{"formula": "ThCr2Si2-type LaPd₂As₂", "xc": "r2SCAN+SOC", "electronic density of states near the Fermi level (within about 0.2 eV) [states/eV per atom]": 0.286}
{"formula": "α-MoTe₂", "case": "2D sheet, 3 layers thick", "xc": "r2SCAN+rVV10", "remark": "doubtful", "hole eff. mass (directional harmonic avg.) [mₑ]": 1.803}
{"formula": "WMoSe₂Te₂", "sg": "Pm, no. 6", "case": "2D sheet, 2 layers thick", "xc": "optB88-vdW", "remark": "doubtful", "conduction band minimum below the vacuum level [eV]": 4.03}
{"formula": "La3Sn", "sg": "Pm-3m", "case": "(111) surface, 5.8 Å film", "xc": "DFT-PBE", "average distance from each atom to its closest neighbor [Å]": 3.324, "height difference between the highest and lowest nuclei in the film [Å]": 2.752, "minimum interatomic distance [Å]": 3.324}
{"formula": "PtPd (100)", "sg": "C2/m, no. 12", "case": "4.6 Å thin film", "xc": "DFT-PBE", "electronic density of states near the Fermi level (within about 0.2 eV) [states/eV per atom]": 2.229}
{"formula": "YRe2GeC", "sg": "Cmcm", "xc": "revPBE", "volume [A^3/atom]": 16.6}
{"formula": "Sr₂TiSnO₆ (100)", "sg": "I4/m, no. 87", "case": "11.2 Å thin film", "xc": "HSEsol", "ionization potential (IP) [eV]": 7.44}
{"formula": "CuPt-ordered Ga2PAs", "sg": "R3m", "case": "(11-20) surface, 7.8 Å film", "xc": "DFT-PBEsol", "conduction band minimum below the vacuum level [eV]": 4.14}
{"formula": "CdI2-type MgI2", "sg": "P-3m1", "case": "sheet, 1 layer", "xc": "LDA+SOC", "ionization potential (IP) [eV]": 6.20}
{"formula": "TaW", "sg": "Cmmm", "case": "(010) surface, 9.3 Å film", "xc": "RPBE", "remark": "doubtful: it includes the strain energy of another functional's geometry", "surface energy γ [J/m2]": 2.53}
{"formula": "MgZn3O4", "sg": "P3m1", "case": "Fe substituting for Zn (site 2 of 3), 1 in 12", "xc": "DFT-PBEsol", "remark": "doubtful: the moment doesn't fit the electron count, so bands are partly filled on this k-mesh", "cell spin magnetic moment [Bohr magnetons]": 4.389, "largest local magnetic moment (spin contribution) [Bohr magnetons]": 3.647}
{"formula": "MoSiO₄", "sg": "Cmmm, no. 65", "case": "O-site F (FO) (next to 1 Si), doped with 25% fluorine", "xc": "rSCAN", "electronic density of states near the Fermi level (within about 0.4 eV) [states/eV per atom]": 0.380}
{"formula": "CaF2-type CoSi₂", "xc": "DFT (LDA)", "remark": "doubtful: it includes the strain energy of another functional's geometry", "formation energy [eV per atom]": -0.51, "experiment": "formation enthalpy -102.9 kJ/mol"}
{"formula": "normal spinel MgAl₂O₄", "xc": "SevenNet-0 (machine-learned potential)", "formation energy [eV per atom]": -3.01, "experiment": "formation enthalpy -2306.2 kJ/mol, or -3.4146 eV/atom (298 K)"}
{"formula": "In₂GaP₃ (100)", "sg": "Imm2, no. 44", "case": "8.1 Å thin film", "xc": "RPBE", "remark": "doubtful: it includes the strain energy of another functional's geometry", "surface energy γ [J/m2]": 0.49}
{"formula": "HInO₂", "sg": "Pmn2₁, no. 31", "xc": "HSE06@PBE", "computed lowest direct band-gap energy E_dir [eV]": 3.209, "experiment": "optical gap 3.7 eV (at an unstated temperature, by diffuse reflectance, on a powder)"}
{"formula": "ZrTiN₂ (110)", "sg": "P4/mmm, no. 123", "case": "11.1 Å thin film", "xc": "DFT-PBEsol", "remark": "doubtful: it includes the strain energy of another functional's geometry", "surface energy γ [J/m2]": 1.47}
{"formula": "Sr₂PbSnO₆", "sg": "C2/m, no. 12", "xc": "SevenNet-0+D3(BJ) (machine-learned potential)", "volume [A^3/atom]": 14.3}
{"formula": "TiCuAl", "sg": "P3m1, no. 156", "case": "neutral Cu-on-Ti antisite defect (CuTi), 27 atoms per supercell, pure elements as reference", "xc": "SevenNet-l3i5 (machine-learned potential)", "E_form [eV]": 0.16}
{"formula": "SnSiGe₂", "sg": "P3m1, no. 156", "xc": "DFT-PBEsol", "electronic density of states near the Fermi level (within about 0.2 eV) [states/eV per atom]": 0.088}
{"formula": "Ca₂SnGe", "case": "(010)-oriented film, approximately 9 Å thick, indexed in the ordered unit cell, with Ba on the outermost Ca sites", "xc": "DFT-HSE06", "remark": "doubtful: this k-mesh is coarse for a metal", "work function [eV]": 2.74}
{"formula": "1T-VS₂", "case": "S-site Te (Te(S)), 1/18 substitution", "xc": "PBE+D3(BJ)", "electronic density of states near the Fermi level (within about 0.4 eV) [states/eV per atom]": 0.612}
{"formula": "SnSiS₂Se₂", "sg": "P1, no. 1", "xc": "MACE-MPA-0 (machine-learned potential)", "bulk modulus [GPa]": 16}
{"formula": "ScTiCo₄", "sg": "F4̄3m, no. 216", "xc": "DFT-PBE", "remark": "doubtful", "a [Å]": 6.777}
{"formula": "YAlO₃", "sg": "Pnma, no. 62", "case": "neutral O-site vacancy (VO) (4-fold site), 40 atoms per supercell, pure elements as reference", "xc": "MACE-MPA-0 (machine-learned potential)", "E_form [eV]": 6.96}
{"formula": "NiAg2Al3", "sg": "P4/mmm", "xc": "DFT-PBE", "remark": "without LO-TO splitting", "highest Γ-point phonon frequency [1/cm]": 320}
{"formula": "MgLa6Al", "sg": "P4/mmm", "case": "neutral Mg vacancy, 32-atom cell", "xc": "DFT-r2SCAN", "electronic density of states near the Fermi level (within about 0.4 eV) [states/eV per atom]": 1.314}
{"formula": "Ni₇Ag", "sg": "Fm3̄m, no. 225", "xc": "EAM (force field)", "bulk modulus [GPa]": 144}
{"formula": "Sc₂AlN₃", "case": "(101̄0)-oriented film, roughly 8 Å in thickness, a {211} face of the cubic parent, outermost scandium substituted with gallium", "xc": "r2SCAN+rVV10", "ionization potential (IP) [eV]": 5.46}
{"formula": "half-Heusler ScAuSn", "sg": "F4̄3m, no. 216", "xc": "SCAN", "effective mass of electrons [mₑ]": 0.55}
{"formula": "trigonal GeSb₄Te₇", "case": "Te-site Br (BrTe) (site 3 of 4), 1/21 substitution", "xc": "DFT (LDA)", "computed electronic gap between occupied and empty levels [eV]": 0.000}
{"formula": "HgSe", "sg": "P3₂21, no. 154", "xc": "HSE06@PBE", "computed largest gap near EF [eV]": 1.774, "computed electronic gap between occupied and empty levels [eV]": 1.774, "experiment": "HgSe (F-43m): band gap 0.0 eV (zero-gap material)"}